According to GGA-PBE, dolomite-type CaSn(BO3)2 has a mean atomic volume of 11 Å3/atom. Measurements on it find a volume of 10.96 Å³/atom (diffraction). At the HSE06 level, BaPt4Se6 (C2/m) shows a calculated band gap of 1.3 eV. At the r2SCANh level, Ba2NdBiO6 (C2/m) (remark: 4f moments left out) shows a magnetic moment of 0.0 Bohr magnetons per atom. According to HSE06, CuNi(TeO3)2 (P21/c) has a calculated band gap of 3.0 eV. At the r2SCAN+rVV10 level, BaAgO2Br (Fmmm) shows a calculated minimum direct band gap of 1.29 eV. According to r2SCAN+rVV10, CsMnS2 (I-42d) has a largest local moment of 3.62 Bohr magnetons, a saturation magnetization of 0.41 T, a magnitude of the spin polarization at the Fermi level of 100 % and a magnetic energy difference ΔE = E_other − E_FM (lowest-energy other order) of 8 meV per magnetic atom. According to GGA-PBE, Rb2ICl2 (Cmmm) has a mean atomic volume of 51 Å3/atom. According to r²SCAN, PbW2O7 (Fmm2) has a mean atomic volume of 13 Å3/atom. According to HSE06, Y2U2S3 (R-3m) has a mean atomic volume of 20 Å3/atom. According to r2SCAN+U, RbHgNiF6 (F-43m) has a density of 5.35 g/cm^3, a decomposition energy (negative if stable) of 88 meV/atom and a D(E_F) of 0.13 per eV per atom. According to r²SCAN, Lu2Rh2O7 pyrochlore has a mean atomic volume of 11 Å3/atom. At the r2SCAN+U level, cubic SrFeO3 shows a density of 5.57 g/cm^3, a decomposition energy (negative if stable) of -10 meV/atom and a D(E_F) of 0.11 per eV per atom. Experimentally, it has a density of 5.488 g/cm³ (perovskite, from unit-cell volume). According to GGA-PBE, Ca2FeN2 (C2/m) has a heat of formation of -0.7 eV atom⁻¹. At the r2SCAN+rVV10 level, HgTlSi5As3 (P3m1) shows a B_0 of 28 GPa. According to r2SCAN+rVV10, Cr5O9Cl6 (Pm) has a largest local moment of 2.33 Bohr magnetons, a saturation magnetization of 0.00 T and a magnetic energy difference ΔE = E_other − E_FM (lowest-energy other order) of -2 meV per magnetic atom. At the GGA-PBE level, Ti5B4S3 (P-6m2) shows a B_0 of 187 GPa.